With HSE06, we obtain for Li4Sr3Sn2N6 (C2/m, #12) a volume per atom of 14.4 Å^3/atom. Calculations on Ti2Bi (I4/mmm, #139) with PET-OMat-S (machine-learned potential) yield a volume per atom of 20.7 Å^3/atom. Calculations on MnCu4In (F-43m, #216) with PET-OMat-S (machine-learned potential) yield a volume per atom of 14.1 Å^3/atom. Calculations on CaAg3Ga2 (Cmmm, #65) (+1% (001) biaxial strain) with MACE-MPA-0 (machine-learned potential) yield a volume per atom of 20.5 Å^3/atom. Calculations on ordered Ba0.5Ca0.5F (C2/m, #12) with BLYP yield a volume per atom of 26.9 Å^3/atom. With r2SCAN, we obtain for GaSb (gallium antimonide) (+2.4% (111) biaxial strain) a volume per atom of 29.9 Å^3/atom. Calculations on CdLa3O (Pm-3m, #221) (+2% strain applied along the [110] axis) with HSE12s yield a volume per atom of 26.8 Å^3/atom. With rVV10, we obtain for HgGaTeI (P3m1, #156) a volume per atom of 34.6 Å^3/atom. Calculations on NiZrF6 (Fm-3m) with PBEsol yield a volume per atom of 15.8 Å^3/atom. With HSE06, we obtain for CV2 (P-3m1, #164) a volume per atom of 10.5 Å^3/atom. Measurements on CV2 (Pbcn) find a volume of 10.99 Å³/atom (diffraction). Calculations on Ru2NiAl3 (P4/mmm, #123) with OFR2 yield a volume per atom of 12.8 Å^3/atom. Calculations on NiB (P63/mmc) with r2SCAN yield a volume per atom of 8.4 Å^3/atom. In experiments on NiB (Cmcm), the volume is 8.02 Å³/atom (diffraction).